Computed values

Li₂PbNAs [P4/mmm, tetragonal], +0.5% biaxial strain in the (001) plane by LDA -> cell volume per atom 15.4 A^3/atom
CuSe [F-43m, cubic] by r²SCAN -> cell volume per atom 20.1 A^3/atom; vs lab value: CuSe (P63/mmc): volume = 19.31 Å³/atom (diffraction)
monteponite (CdO) by GGA-PBE -> cell volume per atom 13.7 A^3/atom; vs lab value: volume = 12.94 Å³/atom (diffraction)
FeTaP₂Cl₂ [P-6m2, hexagonal] by PBE+D3(BJ) -> cell volume per atom 16.6 A^3/atom